CsCl-type CoSi (space group Pm-3m, No. 221) (+3.6% biaxial strain in the (111) plane, other dimensions held) was studied in LDA, where its DOS within ~0.2 eV of EF equals 0.858 states/eV per atom, its mean magnitude of the group velocity on the Fermi surface equals 2.520 10⁵ m/s, its spin polarization near EF equals -55.63 %, its max. atomic spin moment ms equals 0.566 μB, its ΔE vs. the undeformed cell equals 38.02 meV atom⁻¹ and its average in-plane stress (tensile positive) equals 15.10 GPa.
NbSi4W (space group P2_1/m, No. 11) (+1.2% biaxial strain in the (001) plane) was studied in PBEsol, where its distance from W to its farthest first-shell neighbor equals 2.693 Å and its strain perpendicular to the (001) plane equals -0.338 %.
C2Co6MgTi (space group P4/mmm, No. 123) (-2% uniaxial strain along [100]) was studied in MACE-MPA-0 (machine-learned potential), where its volume equals 10.5 A^3/atom.
GeSi (space group Pmma, No. 51) (+5.4% shear strain between [010] and [100]) was studied in GFN1-xTB (tight binding), where its ΔE vs. the undeformed cell equals 6.471 meV atom⁻¹ and its σ_shear equals 1.615 GPa.
AsGa3P2 (space group P3m1, No. 156) (+1.5% uniaxial strain along [0001]) was studied in LDA, where its computed direct band gap equals 1.131 eV.
Within PBEsol, Al2GaO6Sc (space group R3, No. 146) (R3 order with 50% unlike pairs) is found to have a heat of formation of -2.93 eV/atom.
Si4Ti3Zr (space group Pm, No. 6) was studied in PET-OMat-S (machine-learned potential), where its volume equals 15.7 A^3/atom.
Within AM05, Al3As2GaP2 (space group R3m, No. 160) is found to have a heat of formation of -0.44 eV/atom.
Within SevenNet-l3i5 (machine-learned potential), AuCu3Mg2 (space group R-3m, No. 166) is found to have a volume of 15.6 A^3/atom.
GaLiTe2 (space group R-3m, No. 166) was studied in PET-OMAD-S (machine-learned potential) (remark: without LO-TO splitting), where its highest phonon wavenumber at q = 0 (without LO–TO splitting) equals 276 cm⁻¹. In the lab, GaLiTe2 (I-42d) shows a highest zone-centre phonon of 340 cm⁻¹ (Raman and infrared spectra).
Within PBE, CdGeNAs (space group P3m1) (remark: without LO-TO splitting) is found to have a highest phonon wavenumber at q = 0 (without LO–TO splitting) of 655 cm⁻¹.
CHfNZr (space group Cm, No. 8) (+1.6% uniaxial strain along [100]) was studied in LDA, where its distance from C to its farthest first-shell neighbor equals 2.293 Å and its strain averaged over the two transverse directions equals -0.366 %.
Within PBE, AuNiV (space group Imm2, No. 44) is found to have a total density of states (TDOS) at EF of 0.788 states/eV per atom and a mean magnitude of the group velocity on the Fermi surface of 3.033 10⁵ m/s.
hexagonal diamond Si was studied in PET-OMAD-S (machine-learned potential), where its volume equals 20.0 A^3/atom. Experiment gives Si (Fd-3m) a volume of 20.02 Å³/atom (298 K, diffraction).
GeSiSn2 (space group P-4m2, No. 115) (-1.5% biaxial strain in the (001) plane, other dimensions held) was studied in PBEsol, where its ΔE vs. the undeformed cell equals 5.379 meV atom⁻¹ and its average in-plane stress (tensile positive) equals -2.046 GPa.
Within PBEsol, MoP (space group P-6m2, No. 187) is found to have a DOS within ~0.2 eV of EF of 0.384 states/eV per atom and a mean magnitude of the group velocity on the Fermi surface of 6.297 10⁵ m/s.